Calculated properties

Ge2SiSe6 (No. 122)
functional: r2SCAN+rVV10
crystallographic density Dx: 4.50 g/cm^3
decomposition energy ΔEd (compound minus competing phases): -1 meV atom⁻¹
cohesive energy: 3.61 eV atom⁻¹

tetragonal CsAuI3 perovskite (No. 139)
functional: r2SCAN+rVV10
average volume per atom: 40.5 Å³/atom
experimental value: volume 41.49 Å³/atom (297 K, diffraction)

MgHg2 (No. 139), (111) face
functional: DFT (r2SCAN)
specific surface energy: 0.51 J/m²

SrPdTl2 (Cmcm), neutral Sr vacancy, Sr-rich
functional: DFT (r2SCAN)
formation enthalpy: 2.37 eV

Cu2TeSe3 (P21)
functional: HSE06+D3
crystallographic density Dx: 7.04 g/cm^3
decomposition energy ΔEd (compound minus competing phases): 22 meV atom⁻¹

Li4Ir (No. 124)
functional: r2SCAN+rVV10
equilibrium crystal shape (ECS) flatness: 1
A({001})/A_total from the Wulff construction: 0.0 %

CuSn15Te16 (No. 160), (02-21) face
functional: r2SCAN+rVV10
specific surface energy: 0.35 J/m²

MgCdSi2As4 (I-4)
functional: hybrid DFT (HSE06)
average volume per atom: 23.7 Å³/atom